When polar orthorhombic (Pca21) Hf0.5Zr0.5O2 with Ca on 3.12% of the cation sites and compensating vacancies on 1.56% of the O sites ((001) film at -3% biaxial strain, one quasi-random Zr16Hf15CaO63 cell) is calculated with DFT-LDA (remark: not checked against measurements), the unit-cell parameter a is 5.043 Å, the cell length b is 4.851 Å and the lattice constant c is 5.148 Å. As measured, RuAl (Pm-3m) at ambient pressure has a = 2.992 Å (quoted from Fleischer et al.). We ran DFT (PBEsol) on ruthenium aluminide (Pm-3m, no. 221) (under a constant hydrostatic pressure of 4 GPa) and found that its a-axis lattice constant is 2.960 Å. When perovskite SrTiO3 with 2 Nd substituting for Sr and 1 Sr vacancy per 4 formula units (lowest arrangement found, stress-free, space group Cm, pseudocubic axes a ≤ b ≤ c) is calculated with r2SCAN+rVV10 (remark: not checked against measurements), the cell parameter a is 3.821 Å, the unit-cell dimension b is 3.867 Å, the lattice parameter c is 3.873 Å, the V/Z is 57.24 Å^3, the average bond angle at anions shared by neighboring octahedra is 162.4 degrees and the max. cell-angle deviation from 90° is 0.1 degrees. When SrCu5 (P6/mmm) is measured, a = 5.261, c = 4.058 Å (diffraction). When CaCu5-type SrCu5 (P6/mmm, no. 191) is calculated with DFT (PBEsol), the a-axis lattice constant is 5.1629 Å and the lattice parameter c is 3.9748 Å.